Calculated properties

Crystal & Space group & System & Functional & Remark & Result & measured \\
\hline
spinel GeFe$_2$O$_4$ & - & +1.5% (111) biaxial strain & optB86b-vdW & - & N(E) within ~0.4 eV of E$_F$ 0.470 states/eV per atom; spin polarization near E$_F$ -98.97 %; largest atomic spin magnetic moment 3.571 μB & unstrained GeFe2O4 (Fd-3m): ordered moment 4.05 μB (for Fe, 1.8 K, neutron powder diffraction) \\
TaWMo$_2$As$_4$ & Pmm2, orthorhombic & - & r2SCAN & - & N(E) within ~0.4 eV of E$_F$ 0.482 states/eV per atom & - \\
HfZr2Ti3N6 & Cm & -3% biaxial strain in the (001) plane & PBEsol & - & N(E) within ~0.4 eV of E$_F$ 0.335 states/eV per atom; E$_{strain}$ 40.05 meV per atom; average in-plane normal stress (+ tensile, − compressive) -21.34 GPa & - \\
Co3Ni5B4 & Amm2 & -1% biaxial strain in the (001) plane & PBEsol & - & N(E) within ~0.4 eV of E$_F$ 0.906 states/eV per atom; spin polarization near E$_F$ -17.94 %; largest atomic spin magnetic moment 0.627 μB & - \\
WTi3O8 & P2/m & at 2.5 GPa & TPSS & - & N(E) within ~0.4 eV of E$_F$ 0.387 states/eV per atom & - \\
orthorhombic HfNbO4 & Pmmn, orthorhombic & +1% (001) biaxial strain & PBE & doubtful: the average over energy may be far from the value at the Fermi level itself, and can even change the other way & N(E) within ~0.4 eV of E$_F$ 0.509 states/eV per atom & - \\
TaNbCo$_4$ & P$\bar{6}$m2, hexagonal & spin polarization neglected & PBEsol & - & N(E) within ~0.4 eV of E$_F$ 1.447 states/eV per atom; ΔE vs. the FM-initialized calculation 0.08 meV per Co atom & - \\
In$_3$SbBi$_2$ & Pmm2, orthorhombic & +2% (001) biaxial strain & LAK & doubtful & N(E) within ~0.4 eV of E$_F$ 0.272 states/eV per atom & - \\
B2 TiZn & - & - & LDA & - & N(E) within ~0.4 eV of E$_F$ 0.786 states/eV per atom & - \\
InH$_3$ & R$\bar{3}$c, rhombohedral & using the RuH$_3$ cell parameters & PBE & - & N(E) within ~0.4 eV of E$_F$ 0.050 states/eV per atom & - \\
Al$_3$S$_4$ & Fd$\bar{3}$m, cubic & - & revPBE & - & N(E) within ~0.4 eV of E$_F$ 0.236 states/eV per atom & - \\
CoCuSb$_6$ & Pmn2$_1$, orthorhombic & +4.5% uniaxial deformation along [010], cell otherwise fixed & r2SCAN+rVV10 & - & N(E) within ~0.4 eV of E$_F$ 0.492 states/eV per atom & - \\
Co$_5$Ni$_2$SiGe$_3$ & P$\bar{6}$m2, hexagonal & under an applied pressure of 12 GPa & PBE & - & N(E) within ~0.4 eV of E$_F$ 0.808 states/eV per atom; spin polarization near E$_F$ -22.14 %; largest atomic spin magnetic moment 0.739 μB & - \\
YBCO (YBa2Cu3O7) & - & +2% uniaxial strain along [100], other dimensions held & WC & doubtful & N(E) within ~0.4 eV of E$_F$ 0.360 states/eV per atom & - \\
Mo$_3$TaS$_6$Se$_2$ & P3m1, trigonal & - & PBE+D3(BJ) & - & N(E) within ~0.4 eV of E$_F$ 0.179 states/eV per atom & - \\
HfZrSi4 & P2/c & - & PBEsol & - & N(E) within ~0.4 eV of E$_F$ 0.328 states/eV per atom & - \\
HfNb$_7$N$_8$ & Cmmm, orthorhombic & - & r2SCAN+rVV10 & - & N(E) within ~0.4 eV of E$_F$ 0.415 states/eV per atom & - \\
Sn$_5$CdO$_6$ & Pm, monoclinic & - & r2SCAN+D3(BJ) & - & N(E) within ~0.4 eV of E$_F$ 0.084 states/eV per atom & - \\
ZrTi3Re8 & P3m1 & - & PBEsol & - & N(E) within ~0.4 eV of E$_F$ 1.062 states/eV per atom & - \\
NbPBr & P$\bar{6}$m2, hexagonal & biaxially strained by -1.5% in the (0001) plane, cell otherwise fixed & PBE+D3(BJ) & - & N(E) within ~0.4 eV of E$_F$ 0.639 states/eV per atom; E$_{strain}$ 5.451 meV per atom; average in-plane normal stress (+ tensile, − compressive) -2.908 GPa & - \\
HfTaV4N6 & P3m1 & -2.4% biaxial strain in the (10-10) plane & LAK & - & N(E) within ~0.4 eV of E$_F$ 0.578 states/eV per atom & - \\
T2-Mo$_5$B$_2$Si & - & under an applied pressure of 5 GPa & AM05 & - & N(E) within ~0.4 eV of E$_F$ 0.601 states/eV per atom & - \\
Hf$_4$Zr$_3$N$_7$ & R$\bar{3}$m, rhombohedral & shear strain of +3% between the [0001] and [1$\bar{1}$00] directions & PBEsol & - & N(E) within ~0.4 eV of E$_F$ 0.302 states/eV per atom; E$_{strain}$ 6.738 meV per atom; shear stress σ$_s$ 6.189 GPa & - \\
GeCo & Pm$\bar{3}$m, cubic & spin polarization neglected & r2SCAN & doubtful & N(E) within ~0.4 eV of E$_F$ 1.011 states/eV per atom & - \\